compound  space group  case  method  remark  result  measured
trigonal tellurium  P3₁21, trigonal  [11-20] axis strained by +1.5%, remaining dimensions unchanged  r2SCAN+D3(BJ)  -  total energy per atom referenced to zero strain 0.599 meV atom⁻¹; stress along the uniaxial loading direction (positive for tension) 0.442 GPa  -
Ge₃Si₃N₈  P-6, hexagonal  (0001) biaxial strain, ε = -1%  PBE+D3  -  mean atomic volume 11.4 Å^3/atom  -
lithium hexachloroniobate (LiNbCl₆)  R-3, rhombohedral  [0001] axis strained uniaxially by -1.6%  LDA  -  theoretical smallest direct gap 2.009 eV  -
Li₅Cl₄Br  Immm, orthorhombic  (010) biaxial strain, ε = +2.4%  HSE06@PBE  -  theoretical energy gap 6.72 eV  -
MnPtCoPd  P4mm, tetragonal  fixed MnFeCoPd cell  GGA-PBEsol  -  average nearest-neighbor distance 2.500 Å; ⟨d⟩ from the Pt site to its 8 NNs 2.532 Å  -
Hf2Ru2AsP  P-6  -  r2SCAN+rVV10  -  density of states N(E) averaged over approximately E_F ± 0.4 eV 0.427 states/eV per atom  -
PdIn₂  Immm, orthorhombic  -  GGA-PBEsol  -  density of states N(E) averaged over approximately E_F ± 0.2 eV 0.231 states/eV per atom; mean carrier speed at the Fermi energy 11.32 10⁵ m/s  -
InGaAl₃As₅  R3m, rhombohedral  (0001) biaxial strain, ε = +1.5%  GGA-PBE  -  total energy per atom referenced to zero strain 4.636 meV atom⁻¹; average in-plane stress (tensile positive) 1.954 GPa  -
TlLiI2  P4/mmm  -  MACE-MPA-0 (machine-learned potential)  -  ΔE_f -0.89 eV atom⁻¹  -
MnP-type palladium monosilicide  Pnma, orthorhombic  (001) biaxial strain, ε = +0.75%  rev-vdW-DF2  -  density of states N(E) averaged over approximately E_F ± 0.2 eV 0.287 states/eV per atom  -
TaAs  P-6m2  -3% biaxial strain in the (0001) plane  PET-MAD-S 1.6 (machine-learned potential)  -  mean atomic volume 16.7 Å^3/atom  -
HgCdSeTe  R3m, rhombohedral  -  GGA-PBEsol  -  ΔE_f -0.31 eV atom⁻¹  -
TiMoCo₂Si₂  P2₁/m, monoclinic  -  GGA-PBE  -  ⟨d⟩ from the Mo site to its 15 NNs 2.816 Å  -
HfTiSe4  P21/m  -  MACE-MPA-0 (machine-learned potential)  -  ΔE_f -1.08 eV atom⁻¹  -
CuFe  P-6m2, hexagonal  (10-10) biaxial strain, ε = -3%  GGA-PBE  -  density of states N(E) averaged over approximately E_F ± 0.2 eV 0.734 states/eV per atom; mean carrier speed at the Fermi energy 3.837 10⁵ m/s; spin polarization ratio near the Fermi energy -40.64 %; max. atomic spin moment m_s 2.414 μ_B; total energy per atom referenced to zero strain 12.72 meV atom⁻¹; average in-plane stress (tensile positive) -6.906 GPa  unstrained Fe0.5Cu0.5 (alloy, Fm-3m): ordered moment = 2.35 μB (for Fe, low-temperature saturation magnetization)
TlGaSSe  P3m1, trigonal  -  PBE+D4  -  ΔE_f -0.37 eV atom⁻¹  -
Ga₄Se₃S  P3m1, trigonal  -  PBE+D3(BJ)  -  wavenumber of the lowest-lying optical phonon at the Brillouin zone centre (negative if imaginary) 21.05 1/cm  -
PbSn₄S₅  I4/mmm, tetragonal  -  GGA-PBEsol  without LO-TO splitting  maximum zone-center phonon frequency (no LO-TO splitting) 219 1/cm  -
zinc blende aluminum monophosphide  F-43m, cubic  -  GGA-PBE  -  mean atomic volume 20.9 Å^3/atom  -
ScAlO3  I4/mcm  -  GGA-PBE  doubtful  hole effective mass m_h* harmonically averaged over directions 1.107 m_0  -
lutetium orthoniobate (LuNbO₄)  P2/c, monoclinic  (001) biaxial strain, ε = +1.5%  MACE-MPA-0+D3(BJ) (machine-learned potential)  -  mean atomic volume 12.0 Å^3/atom  -
KYCoO₃  Imm2, orthorhombic  -  BLYP  -  density of states N(E) averaged over approximately E_F ± 0.2 eV 0.448 states/eV per atom; spin polarization ratio near the Fermi energy -99.54 %; max. atomic spin moment m_s 0.884 μ_B  -
alpha-TiO  C2/m  -  revPBE  doubtful: it includes the strain energy of another functional's geometry  ΔE_f -2.32 eV atom⁻¹  formation enthalpy = -542.66 kJ/mol (alpha)
InGa₃Se₃S  P3m1, trigonal  (0001) biaxial strain, ε_∥ = +1.6%, ε_⊥ = 0  HSE06@PBE  -  theoretical energy gap 1.09 eV  -
Hg3S2Se  I-4m2  -  LDA  doubtful  c44 22.37 GPa; Poisson's ratio (Voigt–Reuss–Hill average) 0.392; longitudinal sound velocity v_l (polycrystalline) 3.200 km s⁻¹; transverse sound velocity v_t of the polycrystalline aggregate 1.349 km s⁻¹; Debye temperature from elastic wave velocities 153.5 K  -
LiAgP2Se6  C2  -  GGA-PBEsol  -  electron effective mass 0.51 m_0  -
TaTiAl₂  I4/mmm, tetragonal  -  r²SCAN  -  density of states N(E) averaged over approximately E_F ± 0.2 eV 0.568 states/eV per atom; mean carrier speed at the Fermi energy 4.207 10⁵ m/s  -
TaNbVN₃  P-6m2, hexagonal  P-6m2 configuration, 14% heteroatomic pairs  revPBE  -  density of states N(E) averaged over approximately E_F ± 0.4 eV 0.139 states/eV per atom  -
Ta₆CN₅  P2/m, monoclinic  at 1.5 GPa  PET-OMAD-S (machine-learned potential)  -  mean atomic volume 10.5 Å^3/atom  -
Mn₂Fe₃Ni₇  Fmmm, orthorhombic  (001) biaxial strain, ε = +1%  GGA-PBEsol  -  mean atomic volume 11.0 Å^3/atom  -
SrPbHfTiO₆  Pmm2, orthorhombic  [100] axis strained uniaxially by -2.4%  GGA-PBEsol  doubtful  electron effective mass 0.85 m_0  -
Nb₂W₅  C2/m, monoclinic  -  MACE-MPA-0 (machine-learned potential)  -  mean atomic volume 16.6 Å^3/atom  -